Calculated properties

When MnFeO(AsO4) (space group C2/c) is calculated with r²SCAN+U, the mean atomic volume is 12.3 Å³/atom. We ran r²SCAN on Gd4O5F2 (space group R-3m, #166) and found that its density is 8.08 g cm⁻³, its energy relative to the most stable decomposition products is 21 meV atom⁻¹ and its cohesion energy is 6.82 eV per atom. When the lithium manganese oxide Li2MnO2 (space group I4/mmm, #139) is calculated with r²SCAN, the formation energy per atom is -1.62 eV per atom. We ran r²SCAN+U on the cesium tungsten chloride CsWCl4 (space group Cmcm, #63) and found that its density is 3.92 g cm⁻³ and its energy relative to the most stable decomposition products is 102 meV atom⁻¹. We ran r²SCAN on the cesium rubidium bismuth fluoride Cs2RbBiF6 (space group R3, #146) and found that its mean atomic volume is 24.5 Å³/atom. As measured, Cs2RbBiF6 (Fm-3m) has a volume of 22.96 Å³/atom (diffraction). We ran r²SCAN on LiOs intermetallic (space group P-6m2, #187) and found that its density is 12.04 g cm⁻³, its cohesion energy is 4.68 eV per atom and its total DOS at the Fermi energy is 0.52 per eV per atom. When ZrBa2GeO6 (space group Fm-3m, #225) is calculated with r²SCAN, the formation energy per atom is -3.02 eV per atom. When BiCd2O6As (space group Cmc21, #36) is calculated with HSE06, the computed electronic band gap is 3.70 eV. When CsMgBr3 (space group Pm-3m) is calculated with HSE06, on r²SCAN+rVV10's cells, the pressure derivative of the HSE06 energy gap is 129.1 meV per GPa. We ran HSE06 on KLaTe2 (space group R-3m) and found that its computed smallest direct gap is 2.81 eV. We ran HSE06 on the barium cadmium chloride BaCdCl4 (space group I41/a, #88) and found that its computed electronic band gap is 5.51 eV. When AuPb3 intermetallic (space group Pm-3m, #221) is calculated with r²SCAN, the computed electronic band gap is 0.00 eV. Experiment gives AuPb3 (I-42m) a band gap of 0 eV (a metal, no gap).